First-principles data

Crystal; Symmetry; Case; Method; Remark; Result; observed
RbGaBr₆; P1, triclinic; -; DFT-LDA; doubtful; me* 1.75 m0; -
Sr2Pt3Ge; R-3m; -; GGA-PBEsol; -; "DOS near EF (about ±0.2 eV) 0.502 states/eV per atom; Hill-averaged shear modulus GH 41.57 GPa; Hill Young's modulus EH 111.4 GPa; elastic stiffness c11 201.7 GPa; elastic stiffness c12 72.26 GPa; elastic stiffness c13 78.59 GPa"; -
Mg₂Si₂PSb₃; C2, monoclinic; -; r2SCAN meta-GGA; -; "harmonic mean of the directional hole effective masses 0.237 m0; maximum zone-centre vibrational frequency of the computational cell 430.3 cm-1"; -
BiAsO4; I41/a; -; PET-OMAD-S (machine-learned potential); -; "Hill-averaged shear modulus GH 43.91 GPa; Hill Young's modulus EH 118.6 GPa; elastic stiffness c11 201.1 GPa; elastic stiffness c12 128.4 GPa; elastic stiffness c13 91.95 GPa; elastic stiffness c33 173.4 GPa"; -
SrNa₂SiS₃Se; Cm, monoclinic; -; GGA-PBEsol; -; "harmonic mean of the directional hole effective masses 1.085 m0; Hill-averaged shear modulus GH 18.14 GPa; Hill Young's modulus EH 44.87 GPa; Poisson's ratio (Voigt–Reuss–Hill average) 0.237; vL (polycrystal) 4.103 km s⁻¹"; -
elemental chlorine; P2₁/c, monoclinic; -; PBEsol0; -; calculated bandgap 4.20 eV; -
SrMgBr₂; R3̄m, rhombohedral; -; r2SCAN meta-GGA; -; "ρ 2.310 g/cc; mean distance to the closest neighbouring atom 3.301 Å; lattice parameter a 4.442 Å; unit-cell edge length c 34.30 Å; Mg-site bond length averaged over the 2 nearest neighbours 4.083 Å"; -
Ta₃Mo₂; R3̄m, rhombohedral; -; r2SCAN meta-GGA; without LO-TO splitting; highest-frequency Γ mode without LO–TO splitting 238 cm-1; -
LaIrGa₃; I4mm, tetragonal; -; LAK; -; E_f -0.77 eV atom⁻¹; -
Nb₂ZnC; P6₃/mmc, hexagonal; -; HSE06 hybrid DFT; -; E_f -0.50 eV atom⁻¹; -
Mg₂CdZn₃O₆; P3m1, trigonal; +1.6% equibiaxial strain in (101̄0); HSE06 hybrid DFT; -; calculated bandgap 2.79 eV; -
MnGe₄; Im3̄m, cubic; -; GGA-PBEsol; -; Debye temperature from elastic wave velocities 303.3 K; -
MgHfIr2; Fm-3m; -; SevenNet-0 (machine-learned potential); -; volume 16.4 Å³/atom; -
NbSnS₂Se₂; P6̄m2, hexagonal; -; BEEF-vdW; -; volume 23.5 Å³/atom; -
In4NP2As; Pm; -; GFN1-xTB (tight binding); without LO-TO splitting; highest-frequency Γ mode without LO–TO splitting 399 cm-1; -
PdNi₅; Cmmm, orthorhombic; -; PET-OMat-S (machine-learned potential); -; volume 11.6 Å³/atom; -
t-hafnium(IV) oxide; -; -2.4% equibiaxial strain in (001); r2SCAN meta-GGA; without LO-TO splitting; highest-frequency Γ mode without LO–TO splitting 740 cm-1; unstrained HfO2 (P21/c): highest zone-centre phonon 773 cm⁻¹ (Raman scattering)
SrZnGaN; P4/nmm, tetragonal; -; PET-MAD-S 1.6 (machine-learned potential); -; K0 72 GPa; -
Ta₂Zr₂CN; P3m1, trigonal; -; r2SCAN+SOC; -; volume 15.0 Å³/atom; -
Cu₂CdGeTe₄; I4̄2m, tetragonal; -; r2SCAN-L; -; volume 29.0 Å³/atom; -
MgAsPN4; Cc; -; GGA-PBEsol; -; volume 12.5 Å³/atom; -
TiSnO₄; I4̄m2, tetragonal; -; GGA-PBEsol; doubtful: two programs disagree under PBEsol; "Tr(κL)/3 at 300 K 8.293 W/mK; average lattice thermal conductivity of the isotopically pure crystal at 300 K 8.346 W/mK"; -
NbPdS₂; R3̄m, rhombohedral; -; r2SCAN meta-GGA; -; E_f -0.87 eV atom⁻¹; -
NiAs-type titanium(II) selenide; -; +1% equibiaxial strain in (112̄0); r2SCAN meta-GGA; doubtful; Fermi velocity averaged over the Fermi surface 2.392 10⁵ m/s; -